{"compound": "Y6SeO12", "space_group": "R-3", "method": "r2SCAN", "density [g/cm³]": 5.33, "cohesive energy [eV/atom]": 6.47}
{"compound": "stannite Cu2CdGeSe4", "system": "neutral V_Cu defect, Cu-rich", "method": "r2SCAN", "formation energy [eV]": 0.25}
{"compound": "NbWB", "space_group": "Cmcm", "system": "(130) facet", "method": "r2SCAN", "work function [eV]": 4.10}
{"compound": "Bi3InO6", "space_group": "R-3", "method": "r2SCAN", "density [g/cm³]": 8.41, "energy above competing phases [meV/atom]": 58, "cohesive energy [eV/atom]": 3.97}
{"compound": "BaMg2P2", "space_group": "P-3m1", "method": "r²SCAN+rVV10", "formation energy [eV/atom]": -1.13}
{"compound": "Cs2MnCl5", "space_group": "P4/mmm", "method": "r²SCAN+U+rVV10", "bulk modulus [GPa]": 15}
{"compound": "ordered Ge0.5Si0.5S2", "space_group": "I-4", "method": "HSE06", "volume [Å³/atom]": 23.6}
{"compound": "Y15ScZr16O56", "space_group": "R-3m", "method": "r2SCAN", "density [g/cm³]": 5.39, "energy above competing phases [meV/atom]": 68, "cohesive energy [eV/atom]": 7.34}
{"compound": "ZrPd8", "space_group": "I4/mmm", "system": "(110) facet", "method": "the study of adsorption in the RPA (on RPBE's orbitals and structures)", "energy of H on one atom less that at its best other site, in the RPA [eV]": 0.86}
{"compound": "antiperovskite Ca3BiN", "space_group": "Pm-3m", "method": "r2SCAN", "density [g/cm³]": 4.89, "energy above competing phases [meV/atom]": -124, "cohesive energy [eV/atom]": 3.88}
{"compound": "CuAu", "space_group": "Imma", "experiment": "CuAu (P4/mmm): formation enthalpy = -18 kJ/mol (320 K)", "method": "revTPSS", "formation energy [eV/atom]": -0.04}
{"compound": "Ba3Bi4", "space_group": "Cmcm", "method": "r²SCAN+rVV10", "bulk modulus [GPa]": 34}
{"compound": "Lu2Te3", "space_group": "Fddd", "method": "HSE06", "computed band gap [eV]": 1.10}
{"compound": "Cu3Ag", "space_group": "P4/nmm", "system": "O_i defect", "method": "r2SCAN", "binding energy of one added O atom [eV]": 0.53, "volume that one added O atom takes up [Å³]": 11.3, "change of the cell's net moment with one O atom added [μB]": 0.00}
{"compound": "Ru", "space_group": "Fm-3m", "experiment": "Ru (hexagonal, P63/mmc): band gap = 0 eV (a metal, no gap)", "method": "r2SCAN", "computed band gap [eV]": 0.00}
{"compound": "Ba3Y2F12", "space_group": "P4/mbm", "system": "(101) facet", "method": "r2SCAN", "surface energy [J/m2]": 0.53}
{"compound": "Cd3Zn12MnSe16", "space_group": "I-43m", "method": "r2SCAN", "volume [Å³/atom]": 23.9}
{"compound": "TiZnAl2", "space_group": "P4/mmm", "system": "(212) facet", "method": "r²SCAN+rVV10", "surface energy [J/m2]": 2.01}
{"compound": "MnTaOF5·4H2O", "space_group": "P21", "method": "r²SCAN+U+rVV10", "computed least direct gap [eV]": 2.97, "computed band gap with spin-orbit coupling [eV]": 2.93}
{"compound": "WSi", "space_group": "P4/nmm", "method": "r2SCAN", "bulk modulus [GPa]": 257}
{"compound": "Li2CuGa3", "space_group": "C2/c", "method": "r2SCAN", "formation energy [eV/atom]": -0.26}
{"compound": "ThFe2Si2", "space_group": "I4/mmm", "system": "(001) facet", "method": "r2SCAN", "surface energy [J/m2]": 1.79}
{"compound": "NaPd2H2", "space_group": "I4/mmm", "method": "r2SCAN", "volume [Å³/atom]": 13.8}
{"compound": "NiRuS4", "space_group": "P21/c", "system": "pH: 7", "method": "a Pourbaix diagram (r²SCAN, with tabulated energies of ions and oxides)", "driving force to decompose in water at pH 7 and 0 V [eV per atom]": 0.06, "share of its atoms other than O and H that dissolve or leave as gas at pH 7 and 0 V [%]": 17, "volume of the solids with oxygen that it turns into at pH 7 and 0 V, over its own": 0.0}
{"compound": "Ho2Pd2Pb", "space_group": "P4/mbm", "system": "(201) facet", "method": "r2SCAN", "surface energy [J/m2]": 1.08}
{"compound": "pyrochlore Tb2Ti2O7", "method": "r²SCAN+rVV10", "volume [Å³/atom]": 11.7}
{"compound": "La2FeGaO6", "space_group": "P21/c", "system": "(111) surface", "method": "the study of adsorption in HSE06 (starting from r²SCAN's structures)", "adsorption energy of OH by HSE06 [eV]": 0.41}
{"compound": "Ga2TeS2", "space_group": "I41md", "method": "HSE06", "computed least direct gap [eV]": 3.16}
{"compound": "Ag2SiO3", "space_group": "P212121", "method": "G₀W₀@r²SCAN (with r²SCAN's spin-orbit coupling added)", "computed excess of the least direct gap over the band gap by G0W0 with spin-orbit coupling [eV]": 0.00}
{"compound": "Ag7BiCr8Zr8S32", "space_group": "Fmm2", "method": "r2SCAN", "remark": "the magnetic order is undecided", "net magnetic moment [μB/atom]": 0.46}
{"compound": "In5As3Se3", "space_group": "Pmm2", "system": "(010) facet", "method": "r2SCAN", "surface energy [J/m2]": 0.49}
{"compound": "MgSnSb2", "space_group": "I-42d", "method": "r²SCAN+rVV10", "binding energy of a hydrogen-like donor [meV]": 5.7, "orbital radius of a hydrogen-like donor [Å]": 92.6, "static permittivity that screens a point charge": 13.6}